Computed values

We ran r²SCAN+D3(BJ) on Mg3AlGaSe6 (space group R3m) and found that its minimum optical phonon frequency ω_min at the Γ point (imaginary modes negative) is 23.69 cm^-1.

When Y2SbSe (space group P4/mmm, tetragonal) is calculated with HSE06, the minimum optical phonon frequency ω_min at the Γ point (imaginary modes negative) is 68.24 cm^-1.

We ran HSE03 on Mn3FeAl4 (space group P4/mmm, tetragonal) (remark: doubtful: it relaxed to a cell whose proportions differ from the given one's by over 8%) and found that its calculated E_gap is 0.00 eV.

When Cd4Zn3Te7 (space group R3m, rhombohedral) is calculated with r2SCAN, the electron effective mass m* is 0.10 mₑ.

We ran HSE06 on InAlGa2Sb4 (space group Amm2, orthorhombic) and found that its minimum optical phonon frequency ω_min at the Γ point (imaginary modes negative) is 38.92 cm^-1.

When galena (lead sulfide) (+4.5% [110]/[001] shear strain) is calculated with rVV10, the calculated minimum direct band gap is 0.407 eV. In experiments on unstrained PbS (rocksalt, Fm-3m), the smallest direct gap is 0.41 eV (300 K, direct).

When KNaZrCl6 (space group I-4, tetragonal) is calculated with r²SCAN+D3(BJ)-ATM (remark: doubtful), the electron effective mass m* is 2.46 mₑ.

When La2Y2Sn2O (space group I4/mmm) is calculated with r2SCAN, the N(E) within ~0.2 eV of EF is 1.046 states/eV per atom.

When Cu2InGaSe2S2 (space group Fmm2) (-2.25% uniaxial strain along [010]) is calculated with WC (remark: doubtful: the gap is so narrow that the bands may be crossed or inverted), the calculated E_gap is 0.07 eV. In experiments on Cu2InGaSe2S2 (alloy, I-42d), the band gap is 1.56 eV (nanostructure, 295 K, optical absorption).

We ran r²SCAN+D3(BJ)-ATM on KZn2BO3Cl2 (space group R32) and found that its formation energy is -2.05 eV per atom.

We ran r2SCAN on NaAlAsH (space group P6_3mc, hexagonal) (+2% uniaxial deformation along [11-20], cell otherwise fixed) (remark: without LO-TO splitting) and found that its ω_max(Γ) is 1670 cm^-1.

We ran MS0 on ordered PtGe0.5Si0.5 (space group Pmn2_1, orthorhombic) and found that its N(E) within ~0.4 eV of EF is 0.243 states/eV per atom.

When MnFeO3 (space group R3, rhombohedral) is calculated with PBEsol+SOC, the N(E) within ~0.2 eV of EF is 0.699 states/eV per atom, the max. atomic spin moment ms is 3.455 Bohr magnetons and the maximum on-site orbital magnetic moment (absolute value) is 0.045 Bohr magnetons.

When HfAu2 (space group I4/mmm) is calculated with PET-OMAD-S (machine-learned potential), the formation energy is -0.62 eV per atom.

We ran r2SCAN on MgScTiCSn (space group Pmmm, orthorhombic) (remark: without LO-TO splitting) and found that its ω_max(Γ) is 606 cm^-1.

We ran r2SCAN on YCo4Ga (space group F-43m, cubic) (-3% uniaxial deformation along [001], cell otherwise fixed) and found that its minimum optical phonon frequency ω_min at the Γ point (imaginary modes negative) is 110.6 cm^-1.

When L12-ordered Fe3Pt (biaxial ε∥ = +1.5%, (111) plane) is calculated with HSE06, the V/N is 13.3 Å^3/atom. When unstrained Fe3Pt (Pm-3m) is measured, the volume is 14.49 Å³/atom (diffraction).

We ran PBEsol+D3(BJ) on Ba2MgSeO6 (space group Fm-3m, cubic) and found that its V/N is 12.3 Å^3/atom.

We ran HISS+SOC on AgSnSb (space group F-43m, cubic) (uniaxially strained by +2.25% along [001]) and found that its calculated E_gap is 0.00 eV.

We ran PBEsol on delafossite PdCoO2 (biaxial ε∥ = +0.8%, (10-10) plane) (remark: without LO-TO splitting) and found that its ω_max(Γ) is 669 cm^-1. When unstrained PdCoO2 (delafossite, R-3m) is measured, the highest zone-centre phonon is 730 cm⁻¹ (single crystal).

We ran r²SCAN+D3(BJ)-ATM on ordered Rb0.5Li0.5Br (space group Immm, orthorhombic) (P = 6 GPa) (remark: without LO-TO splitting) and found that its ω_max(Γ) is 476 cm^-1.

When PbCd5Se6 (space group R3, rhombohedral) is calculated with SevenNet-0 (machine-learned potential), the bulk modulus B is 39 GPa.

We ran HISS on NaInZrF6 (space group P312, trigonal) and found that its elastic stiffness c33 is 20.85 GPa, its elastic stiffness c44 is 6.54 GPa, its Poisson's ratio (Voigt–Reuss–Hill average) is 0.343, its longitudinal sound velocity vl (polycrystalline) is 3.021 km/s, its polycrystalline transverse sound velocity is 1.476 km/s and its elastic Debye temperature θD is 184.0 K.

When AlBAsSb (space group Pmm2, orthorhombic) (biaxial ε∥ = +1%, (001) plane) is calculated with PBEsol, the N(E) within ~0.2 eV of EF is 0.069 states/eV per atom, the strain energy per atom is 1.704 meV atom⁻¹ and the direction-averaged in-plane stress σip (positive for tension) is 1.347 GPa.

When MgHfN2 (space group Pnma, orthorhombic) is calculated with PBEsol, the V/N is 12.9 Å^3/atom.

We ran HSE06 on CsPbCl3 (space group R-3c) and found that its V/N is 36.3 Å^3/atom. Experimentally, CsPbCl3 (Pm-3m) has a volume of 35.22 Å³/atom (diffraction).

When Pt5Se6Te4 (space group P3m1) (at 1.5 GPa) is calculated with HSE06+D3(BJ), the calculated E_gap is 0.00 eV.

We ran PET-MAD-S 1.6 (machine-learned potential) on NaAlSbH (space group R3m, rhombohedral) and found that its elastic stiffness c11 is 70.53 GPa, its elastic stiffness c12 is 20.64 GPa, its elastic stiffness c13 is 12.38 GPa, its elastic stiffness c33 is 55.60 GPa and its elastic stiffness c44 is -4.21 GPa.

We ran PBEsol on ordered Sn0.5Si0.5O2 (space group Cmmm, orthorhombic) (uniaxially strained by -1% along [001]) and found that its V/N is 9.9 Å^3/atom.

We ran PBEsol on MgTlInZnF6 (space group F-43m) and found that its alloy formation enthalpy from the Fm-3m parent compounds MgTl2ZnF6 and MgIn2ZnF6 is -0.157 meV atom⁻¹.

When SbTe3Se2 (space group Pm) is calculated with PET-OMAD-S (machine-learned potential), the arithmetic mean of the Voigt and Reuss shear moduli is 11.12 GPa, the isotropic Young's modulus in the Voigt–Reuss–Hill (VRH) scheme is 30.78 GPa, the highest Γ-point phonon frequency of the simulation cell is 161.0 cm^-1, the Poisson's ratio (Voigt–Reuss–Hill average) is 0.384, the longitudinal sound velocity vl (polycrystalline) is 3.011 km/s and the polycrystalline transverse sound velocity is 1.305 km/s.

When Y2NBi (space group P4/nmm, tetragonal) (biaxial ε∥ = +2%, (110) plane) is calculated with r2SCAN, the lattice constant a is 4.582 Å, the lattice parameter c is 9.244 Å, the calculated density is 6.862 g/cm^3, the ⟨dNN⟩ is 2.507 Å, the min. Bi–1NN distance is 3.200 Å and the longest Bi bond length in the first coordination shell is 3.950 Å.